Simulation summary

r2SCAN+rVV10 gives hafnium dioxide (Pnma) a computed Eg (direct) of 5.41 eV. As measured, HfO2 (monoclinic, P21/c) has a smallest direct gap of 5.61 eV (powder, 300 K, diffuse reflectance). HSE gives arsenic(V) fluoride (R32) a computed Eg (direct) of 7.67 eV. HSE gives mercury(II) metavanadate (Pbcn) a computed Eg (direct) of 3.44 eV. HSE gives Cd4MnFe4Al6S20 (C2) a computed Eg (direct) of 2.48 eV. HSE gives B34O9S28 (R3) a computed Eg (direct) of 3.47 eV. r2SCAN+rVV10 predicts that Ga2AlSbTe6 (P1) has a computed Eg (direct) of 0.31 eV. HSE gives Sr2ScRuO6 (P21/c) a computed Eg (direct) of 2.05 eV. r2SCAN+U+rVV10 gives Fe14O21·3H2O (C2) a computed Eg (direct) of 2.31 eV.